Computed values

Within DFT (PBEsol), half-Heusler FeTaSb (remark: without LO-TO splitting) is found to have an ω_max(Γ) of 282 cm-1.
tetragonal NiCoFe2 (P4/mmm, #123) was studied in EAM (force field) (remark: without LO-TO splitting), where its ω_max(Γ) equals 278 cm-1.
Within PET-OMat-S (machine-learned potential), Ti3InN4 (Pm-3m) (remark: without LO-TO splitting) is found to have an ω_max(Γ) of 621 cm-1.
cubic SnTlF3 (Pm-3m, #221) was studied in SevenNet-l3i5 (machine-learned potential) (remark: without LO-TO splitting), where its ω_max(Γ) equals 157 cm-1.
Within DFT (PBEsol), tetragonal Sn2ZrBa3O9 (P4/mmm, #123) (remark: without LO-TO splitting) is found to have an ω_max(Γ) of 714 cm-1.
hexagonal Ga2Ca (P6_3/mmc, #194) (under biaxial strain of -1% in the (0001) plane) was studied in PET-OMat-S (machine-learned potential) (remark: without LO-TO splitting), where its ω_max(Γ) equals 223 cm-1.
Within DFT (PBE), monoclinic In2Sc3N5 (C2/m, #12) (remark: without LO-TO splitting) is found to have an ω_max(Γ) of 522 cm-1.
Within r2SCAN meta-GGA, orthorhombic Ta2O5 (Cmmm, #65) (remark: without LO-TO splitting) is found to have an ω_max(Γ) of 859 cm-1.
anatase (TiO2) (under biaxial strain of +3% in the (001) plane) was studied in r2SCAN meta-GGA (remark: without LO-TO splitting), where its ω_max(Γ) equals 569 cm-1. Experimentally, unstrained TiO2 (anatase, I41/amd) has a highest zone-centre phonon of 639 cm⁻¹ (powder, Raman).
Within MACE-MPA-0+D3(BJ) (machine-learned potential), orthorhombic ReLa3O8 (Cmcm, #63) (remark: without LO-TO splitting) is found to have an ω_max(Γ) of 802 cm-1.
K4Sb3 (Cmcm) was studied in PET-OMat-S (machine-learned potential) (remark: without LO-TO splitting), where its ω_max(Γ) equals 163 cm-1.
InGaAl2Sb4 (Amm2) was studied in DFT (PBEsol) (remark: without LO-TO splitting), where its ω_max(Γ) equals 317 cm-1.
A 2D slab of SnSe2 (-1.2% in-plane biaxial strain) was studied in revPBE (remark: without LO-TO splitting), where its ω_max(Γ) equals 251 cm-1.
Within PET-OMAD-S (machine-learned potential), rhombohedral NbTiHf2N4 (R3m, #160) (remark: without LO-TO splitting) is found to have an ω_max(Γ) of 568 cm-1.
tetragonal AlMg (P4/mmm, #123) was studied in DFT (PBEsol) (remark: without LO-TO splitting), where its ω_max(Γ) equals 281 cm-1.
Within DFT (PBE), antifluorite Na2Se (+1% uniaxial strain parallel to [001]) (remark: without LO-TO splitting) is found to have an ω_max(Γ) of 179 cm-1.
Within PET-MAD-S 1.6 (machine-learned potential), cubic ScInAg2F6 (Fm-3m, #225) (remark: without LO-TO splitting) is found to have an ω_max(Γ) of 445 cm-1.
Within DFT (PBEsol), B2 RuHf (under biaxial strain of -3% in the (110) plane) (remark: without LO-TO splitting) is found to have an ω_max(Γ) of 200 cm-1.
rhombohedral GaYN2 (R-3m, #166) was studied in MACE-MPA-0 (machine-learned potential) (remark: without LO-TO splitting), where its ω_max(Γ) equals 541 cm-1.
Within PBE+D3(BJ), monoclinic MoWS2Se2 (Cm, #8) (-0.8% uniaxial strain parallel to [010]) (remark: without LO-TO splitting) is found to have an ω_max(Γ) of 405 cm-1.
Within r2SCAN meta-GGA, In5GaN4As2 (P31m) (remark: without LO-TO splitting) is found to have an ω_max(Γ) of 584 cm-1.
Within DFT-LDA, 2H-Ag (remark: without LO-TO splitting) is found to have an ω_max(Γ) of 188 cm-1.
calcite-type ScBO3 was studied in DFT (PBEsol) (remark: without LO-TO splitting), where its ω_max(Γ) equals 1216 cm-1.
cubic HgMoTa2 (Fm-3m, #225) (under 12 GPa) was studied in DFT-LDA (remark: without LO-TO splitting), where its ω_max(Γ) equals 207 cm-1.
cubic CoZn (Pm-3m, #221) was studied in DFT (PBEsol) (remark: without LO-TO splitting), where its ω_max(Γ) equals 272 cm-1.
Within MACE-MPA-0 (machine-learned potential), monoclinic BiTaLi2N4 (C2/m, #12) (remark: without LO-TO splitting) is found to have an ω_max(Γ) of 594 cm-1.
Within PET-MAD-S 1.6 (machine-learned potential), tetragonal ZrHf2C2N (I4mm, #107) (remark: without LO-TO splitting) is found to have an ω_max(Γ) of 579 cm-1.
ZrNb2TaSi8 (C222) was studied in PET-OMat-S (machine-learned potential) (remark: without LO-TO splitting), where its ω_max(Γ) equals 411 cm-1.
Within DFT (PBEsol), a 2D slab of TiS2 (in the ZrS2 lattice) (remark: without LO-TO splitting) is found to have an ω_max(Γ) of 310 cm-1.
Within PET-OMAD-S (machine-learned potential), V2Si3Ge (Amm2) (remark: without LO-TO splitting) is found to have an ω_max(Γ) of 383 cm-1.
trigonal CdMgS2 (P3m1, #156) (-1% uniaxial strain parallel to [11-20]) was studied in DFT (PBEsol) (remark: without LO-TO splitting), where its ω_max(Γ) equals 331 cm-1.
orthorhombic TaPb2ScO6 (Amm2, #38) was studied in SevenNet-0+D3(BJ) (machine-learned potential) (remark: without LO-TO splitting), where its ω_max(Γ) equals 740 cm-1. As measured, TaPb2ScO6 (Fm-3m) has a highest zone-centre phonon of 823 cm⁻¹ (single crystal, Raman scattering).